Computed values

1. SrPdGeN (P4/nmm): r²SCAN unscreened plasma energy ħω_pl 3.4 eV, square root of the mean-square Fermi velocity 0.58 ×10⁶ m/s, total DOS at the Fermi level (both spins) 0.23 per eV per atom, dimensionless electron–phonon coupling (EPC) strength λ 0.38, electron-phonon coupling parameter for transport 0.38, phonon energy at 50% of the integrated transport EPC strength λtr 22 meV
2. Ni3B (Pnma): r²SCAN unscreened plasma energy ħω_pl 3.6 eV, square root of the mean-square Fermi velocity 0.27 ×10⁶ m/s, total DOS at the Fermi level (both spins) 0.63 per eV per atom, dimensionless electron–phonon coupling (EPC) strength λ 0.20, electron-phonon coupling parameter for transport 0.20, phonon energy at 50% of the integrated transport EPC strength λtr 22 meV
3. dihafnium silicide (I4/mcm): r²SCAN unscreened plasma energy ħω_pl 3.6 eV, square root of the mean-square Fermi velocity 0.47 ×10⁶ m/s, logarithmic average phonon frequency ω_log 17 meV, ħω̄_2 21 meV, λ⟨ω²⟩ 100 meV², phonon energy at which the cumulative electron-phonon coupling λ(ω) reaches half its total 15 meV
4. BaCu (P63/mmc): r²SCAN unscreened plasma energy ħω_pl 2.7 eV, square root of the mean-square Fermi velocity 0.48 ×10⁶ m/s, total DOS at the Fermi level (both spins) 0.43 per eV per atom, dimensionless electron–phonon coupling (EPC) strength λ 0.18, electron-phonon coupling parameter for transport 0.19, phonon energy at 50% of the integrated transport EPC strength λtr 8.7 meV
5. barium zinc germanide (BaZnGe) (P6_3/mmc): r²SCAN unscreened plasma energy ħω_pl 1.9 eV, square root of the mean-square Fermi velocity 0.47 ×10⁶ m/s, logarithmic average phonon frequency ω_log 11 meV, ħω̄_2 14 meV, λ⟨ω²⟩ 35 meV², phonon energy at which the cumulative electron-phonon coupling λ(ω) reaches half its total 11 meV
6. EuAu2Ge2 (I4/mmm): GGA-PBEsol plasma energy ħω_p per spin 3.1 eV, Fermi-level DOS for each spin direction 0.25 per eV per atom, λe-ph (spin-up and spin-down carriers, each) 0.41, transport EPC parameter in each spin channel 0.44
7. Ti2MnRh intermetallic (P4/mmm): r²SCAN unscreened plasma energy ħω_pl 2.7 eV, square root of the mean-square Fermi velocity 0.46 ×10⁶ m/s, logarithmic average phonon frequency ω_log 25 meV, ħω̄_2 28 meV, λ⟨ω²⟩ 67 meV², phonon energy at which the cumulative electron-phonon coupling λ(ω) reaches half its total 25 meV
8. Ti6CN (P-31c): r²SCAN unscreened plasma energy ħω_pl 1.8 eV, square root of the mean-square Fermi velocity 0.14 ×10⁶ m/s, total DOS at the Fermi level (both spins) 0.86 per eV per atom, dimensionless electron–phonon coupling (EPC) strength λ 0.84, electron-phonon coupling parameter for transport 0.82, phonon energy at 50% of the integrated transport EPC strength λtr 23 meV
9. PdPtAuIn intermetallic (Pmmm): PBEsol with spin–orbit coupling unscreened plasma energy ħω_pl 3.5 eV, square root of the mean-square Fermi velocity 0.68 ×10⁶ m/s, logarithmic average phonon frequency ω_log 11 meV, ħω̄_2 13 meV, λ⟨ω²⟩ 19 meV², phonon energy at which the cumulative electron-phonon coupling λ(ω) reaches half its total 11 meV
10. PrNi2B2C (I4/mmm): r²SCAN Drude plasma frequency in the a direction 5.0 eV, ħω_p,c 4.1 eV
11. Sc4SeS3 (Cmmm): r²SCAN unscreened plasma energy ħω_pl 4.0 eV, square root of the mean-square Fermi velocity 0.50 ×10⁶ m/s, total DOS at the Fermi level (both spins) 0.46 per eV per atom, dimensionless electron–phonon coupling (EPC) strength λ 0.53, electron-phonon coupling parameter for transport 0.64, phonon energy at 50% of the integrated transport EPC strength λtr 18 meV
12. Heusler ScNi2Al: r²SCAN unscreened plasma energy ħω_pl 5.4 eV, square root of the mean-square Fermi velocity 0.53 ×10⁶ m/s, total DOS at the Fermi level (both spins) 0.54 per eV per atom, dimensionless electron–phonon coupling (EPC) strength λ 0.30, electron-phonon coupling parameter for transport 0.36, phonon energy at 50% of the integrated transport EPC strength λtr 15 meV
13. rock-salt TaC (Fm-3m): PBEsol with spin–orbit coupling unscreened plasma energy ħω_pl 8.3 eV, square root of the mean-square Fermi velocity 0.96 ×10⁶ m/s, total DOS at the Fermi level (both spins) 0.31 per eV per atom, dimensionless electron–phonon coupling (EPC) strength λ 0.77, electron-phonon coupling parameter for transport 1.02, phonon energy at 50% of the integrated transport EPC strength λtr 16 meV; vs experiment: plasma energy = 7.9 eV (fit to optical phase data), electron–phonon coupling constant = 0.62
14. Y8Rh5C12 (C2/m): GGA-PBEsol unscreened plasma energy ħω_pl 2.3 eV, square root of the mean-square Fermi velocity 0.37 ×10⁶ m/s, total DOS at the Fermi level (both spins) 0.21 per eV per atom, dimensionless electron–phonon coupling (EPC) strength λ 0.48, electron-phonon coupling parameter for transport 0.49, phonon energy at 50% of the integrated transport EPC strength λtr 11 meV
15. Y4PSe2S (P2/m): r²SCAN unscreened plasma energy ħω_pl 4.0 eV, square root of the mean-square Fermi velocity 0.64 ×10⁶ m/s, logarithmic average phonon frequency ω_log 17 meV, ħω̄_2 20 meV, λ⟨ω²⟩ 130 meV², phonon energy at which the cumulative electron-phonon coupling λ(ω) reaches half its total 16 meV
16. copper silicide (CuSi) (Immm): r²SCAN Drude plasma frequency in the a direction 6.7 eV, Drude plasma frequency along b 6.7 eV, ħω_p,c 6.3 eV
17. breithauptite (NiSb) (P63/mmc): r²SCAN Drude plasma frequency in the a direction 6.6 eV, ħω_p,c 6.2 eV
18. Nb2W3Mo2 (R-3m): r²SCAN unscreened plasma energy ħω_pl 6.6 eV, square root of the mean-square Fermi velocity 0.80 ×10⁶ m/s, logarithmic average phonon frequency ω_log 21 meV, ħω̄_2 23 meV, λ⟨ω²⟩ 120 meV², phonon energy at which the cumulative electron-phonon coupling λ(ω) reaches half its total 22 meV
19. rammelsbergite (NiAs2) (Pnnm): r²SCAN Drude plasma frequency in the a direction 3.9 eV, Drude plasma frequency along b 3.8 eV, ħω_p,c 4.7 eV
20. SmAg2Si2 (I4/mmm): r²SCAN unscreened plasma energy ħω_pl 4.4 eV, square root of the mean-square Fermi velocity 0.85 ×10⁶ m/s, logarithmic average phonon frequency ω_log 17 meV, ħω̄_2 23 meV, λ⟨ω²⟩ 110 meV², phonon energy at which the cumulative electron-phonon coupling λ(ω) reaches half its total 14 meV
21. niobium aluminum carbide (Nb5Al2C3) (R-3m): r²SCAN Drude plasma frequency in the a direction 4.0 eV, ħω_p,c 1.2 eV
22. YMgPd (P-62m): r²SCAN unscreened plasma energy ħω_pl 3.3 eV, square root of the mean-square Fermi velocity 0.31 ×10⁶ m/s, total DOS at the Fermi level (both spins) 0.94 per eV per atom, dimensionless electron–phonon coupling (EPC) strength λ 0.66, electron-phonon coupling parameter for transport 0.62, phonon energy at 50% of the integrated transport EPC strength λtr 12 meV
23. La2RhIrB2N2 (P-4m2): PBEsol with spin–orbit coupling unscreened plasma energy ħω_pl 3.4 eV, square root of the mean-square Fermi velocity 0.51 ×10⁶ m/s, logarithmic average phonon frequency ω_log 25 meV, ħω̄_2 41 meV, λ⟨ω²⟩ 530 meV², phonon energy at which the cumulative electron-phonon coupling λ(ω) reaches half its total 25 meV
24. Ni9Ge2S2 (I-4m2): r²SCAN Drude plasma frequency in the a direction 3.2 eV, ħω_p,c 1.5 eV
25. lithium strontium thulium selenide (LiSr4Tm3Se8) (R-3m): r²SCAN unscreened plasma energy ħω_pl 3.3 eV, square root of the mean-square Fermi velocity 0.69 ×10⁶ m/s, total DOS at the Fermi level (both spins) 0.23 per eV per atom, dimensionless electron–phonon coupling (EPC) strength λ 0.22, electron-phonon coupling parameter for transport 0.28, phonon energy at 50% of the integrated transport EPC strength λtr 14 meV
26. NiCuSb2 (P-3m1): r²SCAN unscreened plasma energy ħω_pl 6.2 eV, square root of the mean-square Fermi velocity 0.88 ×10⁶ m/s, total DOS at the Fermi level (both spins) 0.35 per eV per atom, dimensionless electron–phonon coupling (EPC) strength λ 0.31, electron-phonon coupling parameter for transport 0.32, phonon energy at 50% of the integrated transport EPC strength λtr 14 meV
27. calcium rhodium arsenide (CaRh6As4) (P-6m2): r²SCAN unscreened plasma energy ħω_pl 3.1 eV, square root of the mean-square Fermi velocity 0.34 ×10⁶ m/s, logarithmic average phonon frequency ω_log 15 meV, ħω̄_2 18 meV, λ⟨ω²⟩ 160 meV², phonon energy at which the cumulative electron-phonon coupling λ(ω) reaches half its total 16 meV
28. yttrium platinum phosphide (YPtP) (P-6m2): r²SCAN unscreened plasma energy ħω_pl 4.2 eV, square root of the mean-square Fermi velocity 0.61 ×10⁶ m/s, total DOS at the Fermi level (both spins) 0.36 per eV per atom, dimensionless electron–phonon coupling (EPC) strength λ 0.41, electron-phonon coupling parameter for transport 0.44, phonon energy at 50% of the integrated transport EPC strength λtr 15 meV
29. HfZrAl4 (F-43m): PBEsol with spin–orbit coupling unscreened plasma energy ħω_pl 1.5 eV, square root of the mean-square Fermi velocity 0.27 ×10⁶ m/s, logarithmic average phonon frequency ω_log 20 meV, ħω̄_2 24 meV, λ⟨ω²⟩ 48 meV², phonon energy at which the cumulative electron-phonon coupling λ(ω) reaches half its total 19 meV
30. lutetium tin carbide (Lu3SnC) (Pm-3m): r²SCAN unscreened plasma energy ħω_pl 3.4 eV, square root of the mean-square Fermi velocity 0.48 ×10⁶ m/s, logarithmic average phonon frequency ω_log 14 meV, ħω̄_2 24 meV, λ⟨ω²⟩ 160 meV², phonon energy at which the cumulative electron-phonon coupling λ(ω) reaches half its total 13 meV
31. ScMgRh4Al2 intermetallic (P4/mmm): r²SCAN unscreened plasma energy ħω_pl 4.3 eV, square root of the mean-square Fermi velocity 0.69 ×10⁶ m/s, total DOS at the Fermi level (both spins) 0.21 per eV per atom, dimensionless electron–phonon coupling (EPC) strength λ 0.08, electron-phonon coupling parameter for transport 0.08, phonon energy at 50% of the integrated transport EPC strength λtr 20 meV
32. half-Heusler MgPdSb (F-43m): r²SCAN unscreened plasma energy ħω_pl 6.3 eV, square root of the mean-square Fermi velocity 0.89 ×10⁶ m/s, total DOS at the Fermi level (both spins) 0.40 per eV per atom, dimensionless electron–phonon coupling (EPC) strength λ 0.35, electron-phonon coupling parameter for transport 0.35, phonon energy at 50% of the integrated transport EPC strength λtr 15 meV